DFT-r2SCAN run on Au2BiSn (space group P-6m2) (remark: doubtful) finished: ⟨v_F⟩ = 8.082 10⁵ m/s
DFT (LDA) run on AlH3 (space group R-3c, #167), at a pressure of 6 GPa finished: incompressibility = 69 GPa; vs experiment: AlH3 (R-3c): bulk modulus 40 GPa (synchrotron powder XRD under pressure)
EAM (force field) run on γ-AlTi (space group P4/mmm, #123), at a pressure of 5 GPa (remark: without LO-TO splitting) finished: highest-frequency Γ mode without LO–TO splitting = 322 cm-1
EAM (force field) run on AgZr2 (space group I4/mmm, #139), +0.75% (001) biaxial strain (remark: doubtful: it relaxed to a cell whose proportions differ from the given one's by over 8%) finished: minimum optical phonon frequency ω_min at the Γ point (imaginary modes negative) = 144.6 cm-1
DFT-PBE run on YRbS2 (space group R-3m, #166), -2% (0001) biaxial strain finished: calculated smallest direct gap = 2.771 eV
DFT (LDA) run on BiAgMg (space group F-43m, #216) finished: mean atomic volume = 23.6 Å3/atom
DFT-PBEsol run on L10 GaTi finished: ρ_ph(300 K) in the ab plane = 12.76 μΩ-cm, c-axis electron-phonon resistivity at 300 K = 28.41 μΩ-cm, total EPC strength λ = 0.351, mean free path of electrons at 300 K = 6.596 nm
DFT-PBEsol run on GeC (space group R-3m, #166), -1.2% (0001) biaxial strain finished: elastic constant C33 = 436.9 GPa, elastic constant C44 = 97.94 GPa, elastic strain energy = 5.225 meV per atom, average in-plane stress (tensile positive) = -5.666 GPa, polycrystalline Poisson's ratio ν (Hill average) = 0.196, polycrystalline longitudinal sound velocity = 7.857 km s⁻¹
DFT (LDA) run on LaTe (space group P63/mmc) finished: calculated electronic band gap = 0.00 eV; vs experiment: LaTe (NaCl type, Fm-3m): band gap 0 eV (a metal, no gap)
DFT-r2SCAN run on Hg2Y (space group P6/mmm, #191) finished: DOS within ~0.2 eV of E_F = 0.593 states/eV per atom, ⟨v_F⟩ = 6.074 10⁵ m/s
DFT-PBEsol run on rock-salt LiCl, +2.4% (001) biaxial strain finished: mean atomic volume = 16.7 Å3/atom; vs experiment: unstrained LiCl (Fm-3m): volume 17.00 Å³/atom (diffraction)
DFT-PBEsol run on hcp Mg (space group P63/mmc), +1% biaxial strain in the (0001) plane finished: room-temperature resistivity = 4.0 μΩ-cm; vs experiment: unstrained Mg (hexagonal, P63/mmc): resistivity 4.45 μΩ cm (298 K)
WC run on NaZnGe (space group P4/nmm) finished: calculated electronic band gap = 0.00 eV
PBE+D4 run on cubic BAs (space group F-43m, #216), +1% (001) biaxial strain finished: calculated smallest direct gap = 3.153 eV; vs experiment: unstrained BAs (zinc blende, F-43m): smallest direct gap 4.12 eV (300 K, spectroscopic ellipsometry)
DFT-PBEsol run on CaZn2As2 (space group P-3m1), at 2 GPa finished: volume change = -2.875 %
SCAN run on RbN3 (space group P4/mmm, #123), at a pressure of 8 GPa (remark: doubtful) finished: hole eff. mass (directional harmonic avg.) = 1.659 m0
DFT-r2SCAN run on 3R-CuScO2 finished: calculated smallest direct gap = 2.518 eV; vs experiment: optical gap 3.88 eV (3-layer polytype, powder, UV-vis absorption spectra)
DFT-PBEsol run on W2N (space group I4_1/amd, #141) finished: DOS within ~0.2 eV of E_F = 0.572 states/eV per atom, ħω_p (directional average) = 5.652 eV, basal-plane Drude plasma energy ħω_p = 5.873 eV, Drude plasma energy ħω_p along the c axis = 5.182 eV, direction-averaged ρλ = 8.273 10⁻¹⁶ Ω m², bulk resistivity × MFP, basal plane = 7.776 10⁻¹⁶ Ω m²
EAM (force field) run on Pt finished: incompressibility = 281 GPa; vs experiment: bulk modulus 275.3 GPa
DFT-PBEsol run on CuZn (space group Pm-3m), on the lattice of AuZn finished: DOS within ~0.2 eV of E_F = 0.280 states/eV per atom, ⟨v_F⟩ = 13.10 10⁵ m/s, G_H = 14.62 GPa, polycrystalline Young's modulus (Hill) = 38.54 GPa, elastic constant C11 = 37.90 GPa, elastic constant C12 = 33.99 GPa; vs experiment: unstrained CuZn (Pm-3m): shear modulus 36.9 GPa (298 K, Hill average of single-crystal elastic constants, ultrasonic), C11 129.1 GPa (experiment), C12 109.7 GPa (single crystal); unstrained CuZn (bcc): Young's modulus 98.067 GPa (polycrystal)
DFT-PBEsol run on AuScSi (space group F-43m, #216) (remark: without LO-TO splitting) finished: highest-frequency Γ mode without LO–TO splitting = 269 cm-1
PET-OMAD-S (machine-learned potential) run on Pb3SnTe4 (space group Pm-3m, #221) finished: enthalpy of formation = -0.35 eV/atom
DFT-PBEsol run on CaCN2 (space group R-3m), +3% uniaxial strain along [0001] finished: calculated smallest direct gap = 3.988 eV
DFT (LDA) run on Al2TaW (space group P4/mmm, #123) finished: minimum optical phonon frequency ω_min at the Γ point (imaginary modes negative) = 73.85 cm-1